According to GGA-PBEsol, tetragonal YScAl2N4 (space group P4mm, #99) (remark: doubtful: the gap is so narrow that the bands may be crossed or inverted) has a calculated band gap of 0.1 eV. According to HSE06@PBE, NaCl-type potassium bromide has a calculated band gap of 5.6 eV. Measurements on it find a band gap of 7.4 eV (rock salt, mostly low-temperature values). At the HSE06@PBE level, K2Te (space group Fm-3m) shows a calculated band gap of 2.9 eV. At the r²SCAN level, WC-type NbN (space group P-6m2) (+2% uniaxial strain along [11-20], other dimensions held) shows a calculated band gap of 0.0 eV. Measurements on unstrained NbN (phase not stated) find a band gap of 0 eV (a metal, no gap). At the r²SCAN level, trigonal ordered In0.5Al0.5N (space group P3m1, #156) shows a calculated band gap of 1.4 eV. In the lab, In0.5Al0.5N (alloy, wurtzite, P63mc) shows an optical gap of 2.56 eV (film, sputtered on sapphire, degenerate n-type 10^20-10^21 cm-3, Burstein-Moss shifted). At the revPBE level, Pb2SnS3 (space group I4/mmm) (on the lattice of Pb2SnSe3) shows a calculated band gap of 0.4 eV. According to r²SCAN, delafossite copper gallium oxide has a calculated band gap of 1.3 eV. In the lab, CuGaO2 (R-3m) shows a band gap of 2.55 eV (powder, optical absorption). According to DFT-LDA, trigonal Ga3P2As (space group P3m1, #156) has a calculated band gap of 1.0 eV. According to GGA-PBE, Ta3HfC4 (space group P4/mmm) has a calculated band gap of 0.0 eV. According to GFN1-xTB (tight binding), graphite (carbon) (space group P6_3/mmc, #194) (+1.5% shear strain between [1-100] and [11-20]) has a calculated band gap of 0.0 eV. When unstrained C (graphite, P63/mmc) is measured, the band gap is 0.0 eV (0 K). According to GGA-PBE, B2 TiRu (+1% biaxial strain in the (110) plane) has a calculated band gap of 0.0 eV. In experiments on unstrained TiRu (B2, Pm-3m), the band gap is 0 eV (a metal, no gap). According to rev-vdW-DF2, trigonal ScAgSe2 (space group P-3m1, #164) has a calculated band gap of 0.6 eV. At the GGA-PBE level, zinc-blende BP (space group F-43m) shows a calculated band gap of 1.2 eV. In experiments on it, the band gap is 2.0 eV (300 K). According to HSE, hexagonal ordered Si0.5Sn0.5 (space group P-6m2, #187) (+1.5% biaxial strain in the (0001) plane) has a calculated band gap of 0.5 eV. According to PBE+D3, cubic Au (gold) (space group Fm-3m, #225) (at 2 GPa) has a calculated band gap of 0.0 eV. In the lab, Au (Fm-3m) at ambient pressure shows a band gap of 0 eV (a metal, no gap). At the PBEsol+D3 level, alpha-quartz silicon dioxide shows a calculated band gap of 5.9 eV. When SiO2 (P3121) is measured, the band gap is 8.9 eV (α-quartz). According to DFT-LDA, tetragonal RuIrSi2 (space group P4/mmm, #123) has a calculated band gap of 0.0 eV. At the HSE06@PBE level, rock-salt lithium fluoride (+1.5% uniaxial strain along [001]) shows a calculated band gap of 11.3 eV. In experiments on unstrained LiF (Fm-3m), the band gap is 14.2 eV. According to HSE06@PBE, B1 barium telluride (+2% biaxial strain in the (110) plane, other dimensions held) has a calculated band gap of 2.2 eV. At the GW (G0W0@LDA) level, NaCl-type strontium sulphide (+3.6% biaxial strain in the (001) plane, other dimensions held) shows a calculated band gap of 4.1 eV. In experiments on unstrained SrS (Fm-3m), the band gap is 4.1 eV (298 K). According to GLLB-SC, trigonal TiSiC2 (space group P3m1, #156) has a calculated band gap of 2.1 eV. According to GGA-PBEsol, L12 PdCu3 (space group Pm-3m) has a calculated band gap of 0.0 eV. As measured, PdCu3 (Fm-3m) has a band gap of 0 eV (a metal, no gap). At the r²SCAN level, trigonal PtCu2 (space group P-3m1, #164) shows a calculated band gap of 0.0 eV. At the DFT-LDA level, hexagonal NbC (niobium(IV) carbide) (space group P6_3/mmc, #194) (on the lattice of NbN) shows a calculated band gap of 0.0 eV. As measured, unstrained NbC (phase not stated) has a band gap of 0 eV (a metal, no gap).